Calculated properties

Within PET-OMat-S (machine-learned potential), LaAg3Ga [Cm, #8] (remark: without LO-TO splitting) is found to have a highest optical phonon frequency at Γ of 203 1/cm. Within DFT-PBEsol, LiYPtSn [F-43m] (remark: without LO-TO splitting) is found to have a highest optical phonon frequency at Γ of 337 1/cm. Within DFT-HSE06, Cs3TlF4 [R3m, #160] (+1% biaxial strain parallel to (0001)) (remark: without LO-TO splitting) is found to have a highest optical phonon frequency at Γ of 201 1/cm. Within GFN1-xTB (tight binding), Sn5Ge2Si3 [R3m, #160] (remark: without LO-TO splitting) is found to have a highest optical phonon frequency at Γ of 361 1/cm. WMoN2 [Amm2, #38] was studied in DFT-PBEsol (remark: without LO-TO splitting), where its highest optical phonon frequency at Γ equals 591 1/cm. Within DFT-r2SCAN, perovskite-type rubidium tantalate (in the KTaO3 lattice) (remark: without LO-TO splitting) is found to have a highest optical phonon frequency at Γ of 520 1/cm. RbTlSn2Cl6 [R3, #146] was studied in DFT-PBEsol (remark: without LO-TO splitting), where its highest optical phonon frequency at Γ equals 248 1/cm. Within DFT-r2SCAN, TaRu2In [Fm-3m, #225] (remark: without LO-TO splitting) is found to have a highest optical phonon frequency at Γ of 231 1/cm. Au3Ag2 [C2/m, #12] (biaxially strained by +2.4% in the (001) plane, cell otherwise fixed) was studied in DFT-PBEsol (remark: without LO-TO splitting), where its highest optical phonon frequency at Γ equals 137 1/cm. Ni6In2N [Fm-3m, #225] was studied in DFT-HSE06 (remark: without LO-TO splitting), where its highest optical phonon frequency at Γ equals 559 1/cm. In the lab, unstrained CuAlO2 (rhombohedral delafossite, R-3m) shows a highest zone-centre phonon of 767.2 cm⁻¹ (Raman spectroscopy). 2H delafossite cuprous aluminate (-4.5% [1-100] uniaxial strain) was studied in DFT-PBEsol (remark: without LO-TO splitting), where its highest optical phonon frequency at Γ equals 862 1/cm. Rb2HSeI [P2_1/m, #11] was studied in DFT-PBEsol (remark: without LO-TO splitting), where its highest optical phonon frequency at Γ equals 2282 1/cm. Within rVV10, Sb2AsS2 [C2/m, #12] (remark: without LO-TO splitting) is found to have a highest optical phonon frequency at Γ of 297 1/cm. Within r2SCAN+D3(BJ), Sn3Se4Te2 [P-3m1] (+1.6% uniaxial strain along [11-20], other dimensions held) (remark: without LO-TO splitting) is found to have a highest optical phonon frequency at Γ of 240 1/cm. When unstrained CaO (Fm-3m) is measured, the highest zone-centre phonon is 311 cm⁻¹. rock salt quicklime [Fm-3m, #225] (-0.8% [110] uniaxial strain) was studied in DFT (LDA) (remark: without LO-TO splitting), where its highest optical phonon frequency at Γ equals 299 1/cm. NaKAuP [Ama2, #40] was studied in MACE-MPA-0 (machine-learned potential) (remark: without LO-TO splitting), where its highest optical phonon frequency at Γ equals 309 1/cm. L12 Pd3Sn (+0.75% biaxial strain parallel to (111)) was studied in DFT-PBEsol (remark: without LO-TO splitting), where its highest optical phonon frequency at Γ equals 204 1/cm. Si3Ge7 [R3m, #160] was studied in DFT-r2SCAN (remark: without LO-TO splitting), where its highest optical phonon frequency at Γ equals 476 1/cm. HgCd3Se2Te2 [Cmm2] was studied in PET-OMAD-S (machine-learned potential) (remark: without LO-TO splitting), where its highest optical phonon frequency at Γ equals 174 1/cm. Within DFT-PBEsol, Fr2CdH4 [I4/mmm, #139] (remark: doubtful: two programs disagree under PBEsol; without LO-TO splitting) is found to have a highest optical phonon frequency at Γ of 1086 1/cm. MoNi3 [P6_3/mmc, #194] was studied in MACE-MPA-0 (machine-learned potential) (remark: without LO-TO splitting), where its highest optical phonon frequency at Γ equals 212 1/cm. Within MACE-MPA-0 (machine-learned potential), MgRuPb2O6 [C2/m, #12] (remark: without LO-TO splitting) is found to have a highest optical phonon frequency at Γ of 594 1/cm. RuMo5Al2 [P-4m2, #115] was studied in SevenNet-0 (machine-learned potential) (remark: without LO-TO splitting), where its highest optical phonon frequency at Γ equals 296 1/cm. Bi4O7 [P-1, #2] (+3% biaxial strain parallel to (100)) was studied in DFT-PBEsol (remark: without LO-TO splitting), where its highest optical phonon frequency at Γ equals 597 1/cm.